Simulation summary

We ran DFT (PBEsol) on MgZn2O3 (I4/mmm) and found that its theoretical electronic band gap is 1.54 eV. When MgZn2O3 (alloy, P63mc) is measured, the band gap is 3.99 eV (film, optical transmission). When Ag₂PtCl₆ (Fm3̄m, #225) is calculated with DFT (PBEsol), the V/N is 22.1 Å³ per atom. When B2 TiRu (Pm3̄m, #221) is calculated with DFT (r2SCAN), the heat of formation is -0.85 eV atom⁻¹. In the lab, it shows a formation enthalpy of -154 kJ/mol (by calorimetry). When GaB₂N₂P (I4̄m2, #119) is calculated with DFT (r2SCAN), the elastic constant C13 is 132.3 GPa, the elastic constant C33 is 431.1 GPa, the elastic constant C44 is 197.7 GPa, the Poisson's ratio νH in the Hill approximation is 0.188, the Vickers hardness HV from an empirical formula is 25.67 GPa and the polycrystalline longitudinal sound velocity is 10.12 km s⁻¹. When LiIS₃ (P6₃, #173) is calculated with PBEsol+D3, the V/N is 31.2 Å³ per atom. We ran LDA (VWN) on MoSi2-type Ti2Pd (I4/mmm) (-0.75% biaxial strain in the (001) plane) and found that its electronic DOS in a window of about ±0.2 eV centered on the Fermi energy is 0.648 states/eV per atom and its average Fermi velocity is 4.075 10⁵ m/s. When delafossite CuAlO₂ (R3̄m, #166) (at 6 GPa) is calculated with DFT (LDA), the V/N is 9.3 Å³ per atom. Experiment gives CuAlO2 (R-3m) at ambient pressure a volume of 10.04 Å³/atom (diffraction). We ran DFT (LDA) on Al₃BN₄ (P4̄3m, #215) and found that its heat of formation is -1.52 eV atom⁻¹.